## orthorhombic LaSO in Cmce
B3PW91 results
atomic volume: 19.5 Å^3/atom
measured: volume 19.43 Å³/atom (diffraction)

## tetragonal Ca3LaPd4 in P4/mmm
PBEsol results
atomic volume: 21.7 Å^3/atom

## orthorhombic AsNS2Cl6 in Immm
r2SCAN+D3(BJ) results
atomic volume: 23.9 Å^3/atom

## InAlO3 in Pm-3m
SevenNet-0 (machine-learned potential) results
atomic volume: 10.3 Å^3/atom

## Ge2TeSe in P4/mmm, -0.5% uniaxial strain along [110]
r2SCAN+rVV10 results
atomic volume: 24.0 Å^3/atom

## orthorhombic CaNi2Pd2In6 in Amm2
PBEsol results
atomic volume: 19.3 Å^3/atom

## B1 yttrium monoselenide, -1.6% [001] uniaxial strain
PBEsol results
atomic volume: 22.7 Å^3/atom
measured: unstrained YSe (Fm-3m): volume 23.19 Å³/atom (diffraction)

## tetragonal ScHgIn2 in P4/mmm
PBEsol results
atomic volume: 21.3 Å^3/atom